Calculated properties

HSE06 predicts that InAl3SbAs3 in P3m1 (-1.5% biaxial strain in the (10-10) plane) has an atomic volume of 25.3 Å^3/atom.
GGA-PBEsol predicts that C₃N₆Y₂ in No. 12 (+1.2% biaxial strain in the (001) plane) has a calculated band gap of 2.41 eV.
HSE06 gives NiAs-type CuSn in No. 194 (remark: without LO-TO splitting) a highest phonon wavenumber at q = 0 (without LO–TO splitting) of 225 cm⁻¹.
rev-vdW-DF2 gives ordered Ge₀.₅Si₀.₅C in No. 187 (-1% uniaxial strain along [11-20]) a frequency of the lowest Γ-point optical mode (negative values denote imaginary frequencies) of 41.69 cm⁻¹.
HSE06+D3 gives AlAsSeSi in No. 156 an a of 3.706 Å, a unit-cell edge length c of 8.170 Å, a ρ_calc of 3.571 g/cm^3 and a mean nearest-neighbour (NN) spacing of 2.406 Å.
PET-MAD-S 1.6 (machine-learned potential) predicts that Cu2HgSnSe2STe in Cm has a transverse sound velocity vt of the polycrystalline aggregate of 1.769 km s⁻¹ and a ΘD (elastic) of 202.0 K.
CHGNet 0.3.0 (machine-learned potential) gives tungsten diarsenide (WAs₂) in No. 12 (+0.5% biaxial strain in the (001) plane) an energy difference ΔE with respect to the unstrained lattice of 0.348 meV per atom and a ⟨σ∥⟩ (tension positive) of 0.660 GPa.
HSE06 predicts that CaCdCu₄O₆ in No. 25 (+1.5% biaxial strain in the (100) plane) has an average DOS within approximately ±0.4 eV of the Fermi level of 0.204 states/eV per atom, an energy difference ΔE with respect to the unstrained lattice of 1.908 meV per atom and a ⟨σ∥⟩ (tension positive) of 1.678 GPa.
GGA-PBEsol predicts that AsGeMgP in No. 24 (on the lattice of MgSnPAs) has a frequency of the lowest Γ-point optical mode (negative values denote imaginary frequencies) of 93.66 cm⁻¹.
rSCAN gives AlFe₆GaSi₄ in No. 139 (-1.5% uniaxial strain along [001]) a calculated band gap of 0.00 eV.
GGA-PBEsol predicts that ReSiZr in No. 189 has an atomic volume of 15.7 Å^3/atom.
PET-OMat-S (machine-learned potential) predicts that LaNbRu₃Ta in No. 139 has a shear modulus (VRH average) of 54.18 GPa, a Young's modulus E in the Hill approximation of 144.8 GPa, a highest zone-center phonon frequency of the computed cell of 236.8 cm⁻¹, a Voigt-Reuss-Hill Poisson ratio ν_VRH of 0.336, a longitudinal sound velocity vl (polycrystalline) of 4.502 km s⁻¹ and a transverse sound velocity vt of the polycrystalline aggregate of 2.235 km s⁻¹.
SevenNet-0 (machine-learned potential) predicts that Ni3Au2Bi in P-6m2 has a ΔHf of 0.12 eV/atom.
r2SCAN+rVV10 gives LaAuGa6 in P4/mmm (-2% biaxial strain in the (100) plane) an average DOS within approximately ±0.2 eV of the Fermi level of 0.235 states/eV per atom.
HSE06 predicts that IrNiCu2Al4 in Pmmm (remark: doubtful: it includes the strain energy of another functional's geometry) has a ΔHf of -0.57 eV/atom.
PET-MAD-S 1.6 (machine-learned potential) gives Ag₂Au₃Cu in No. 12 (-1.5% uniaxial strain along [010]) (remark: without LO-TO splitting) a highest phonon wavenumber at q = 0 (without LO–TO splitting) of 166 cm⁻¹.
GGA-PBEsol gives Cd₄Mg₂Se₇Zn in No. 160 an atomic volume of 26.7 Å^3/atom.
PBEsol+D3 predicts that AuH₅Rb₂ in No. 107 (remark: doubtful) has a harmonic mean of the directional hole effective masses of 2.492 mₑ.
GGA-PBEsol predicts that SrZrP2O8 in P-3m1 has an electron band mass of 0.74 mₑ.
GGA-PBEsol gives Ti6GaSi in Pm-3 (remark: doubtful) an intrinsic resistivity at 300 K of 101.4 uOhm cm.
PBEsol on HSE06 bands with spin–orbit coupling predicts that AlGa₂N₄Sc in No. 65 (+3% biaxial strain in the (010) plane) (remark: doubtful) has a μn (directional avg., T = 300 K) of 448.2 cm²/(V s), an electron mobility (strain-plane average, 300 K) of 440.0 cm²/(V s) and a μn (300 K, normal to strain plane) of 464.7 cm²/(V s).
GGA-PBEsol gives Be₂SeTe₃Zn₂ in No. 8 an atomic volume of 23.4 Å^3/atom.
MACE-MPA-0 (machine-learned potential) gives Ti3GaC in Cmcm (-2.4% uniaxial strain along [001]) a frequency of the lowest Γ-point optical mode (negative values denote imaginary frequencies) of 116.5 cm⁻¹.
PET-MAD-S 1.6 (machine-learned potential) predicts that PdPtTe2 in C2/m has a highest zone-center phonon frequency of the computed cell of 154.2 cm⁻¹ and a mixing enthalpy with respect to P63/mmc PdTe and P63/mmc PtTe of -22.10 meV per atom.
MACE-MPA-0 (machine-learned potential) predicts that Br₆KPb₂Tl in No. 146 (remark: without LO-TO splitting) has a highest phonon wavenumber at q = 0 (without LO–TO splitting) of 139 cm⁻¹.
PET-OMAD-S (machine-learned potential) gives Ir₅Re in No. 65 (+3% biaxial strain in the (001) plane, other dimensions held) a frequency of the lowest Γ-point optical mode (negative values denote imaginary frequencies) of 59.56 cm⁻¹.
HSE06 predicts that CdNa₂S₂Se₂Si in No. 42 has an electron band mass of 0.24 mₑ.
PET-OMat-S (machine-learned potential) gives Ag₂BeS₄Ti in No. 121 (-1% uniaxial strain along [100]) a frequency of the lowest Γ-point optical mode (negative values denote imaginary frequencies) of 50.21 cm⁻¹.
PET-MAD-S 1.6 (machine-learned potential) gives HfNScZr₂ in No. 123 (remark: without LO-TO splitting) a highest phonon wavenumber at q = 0 (without LO–TO splitting) of 533 cm⁻¹.
GW (G₀W₀@PBE) predicts that TlSb2O4Br in P4/mmm has a calculated band gap of 1.67 eV.
LDA gives CdI2-type hafnium diselenide (at 2 GPa) (remark: doubtful: the gap is so narrow that the bands may be crossed or inverted) a calculated band gap of 0.09 eV. Experimentally, HfSe2 (1T octahedral layered, P-3m1) at ambient pressure has a band gap of 1.13 eV.
PET-OMAD-S (machine-learned potential) predicts that CuGa₂Ta in No. 123 (remark: without LO-TO splitting) has a highest phonon wavenumber at q = 0 (without LO–TO splitting) of 226 cm⁻¹.